rev-vdW-DF2 gives Mo4SSeTe6 in P3m1 (-0.8% (0001) biaxial strain) a strain-induced change in total energy of 1.722 meV atom⁻¹ and a mean in-plane stress (negative in compression) of -1.387 GPa.

PET-MAD-S 1.6 (machine-learned potential) predicts that Hg<sub>2</sub>SSe in P6<sub>3</sub>mc has a shear modulus (VRH average) of 13.45 GPa, a VRH-averaged elastic modulus E of 37.02 GPa, a c<sub>11</sub> of 67.72 GPa, a c<sub>12</sub> of 43.27 GPa, a c<sub>13</sub> of 36.22 GPa and a c<sub>33</sub> of 80.96 GPa.

hybrid DFT (HSE06) gives lead hafnate (PbHfO<sub>3</sub>) in P4mm a calculated E<sub>gap</sub> of 3.30 eV. In experiments on PbHfO3 (perovskite, Pbam), the band gap is 3.4 eV (optical measurement).

DFT (r2SCAN) gives AlBN2 in P-4m2 (+1.2% shear strain between [100] and [001]) a strain-induced change in total energy of 0.827 meV atom⁻¹ and a tangential stress of 2.725 GPa.

PET-MAD-S 1.6 (machine-learned potential) gives Hf<sub>2</sub>N<sub>6</sub>TiZr<sub>3</sub> in Cm an average volume per atom of 11.6 Å³/atom.

GFN1-xTB (tight binding) gives SnGeSi14 in P-42m a bulk modulus K of 83 GPa.

PBE+D2 gives manganese(II) sulfide (MnS) in Fm-3m (remark: not the ground state) a net magnetization of 2.16 Bohr magnetons per atom.

DFT (PBE) gives Fe<sub>3</sub>Ni<sub>2</sub>Pt in P4/mmm (same cell size and shape as Fe<sub>3</sub>PtPd<sub>2</sub>) an electronic density of states near the Fermi level (within about 0.2 eV) of 0.824 states/eV per atom, a degree of spin polarisation around E<sub>F</sub> of -57.63 % and a maximum local spin moment of 2.932 Bohr magnetons.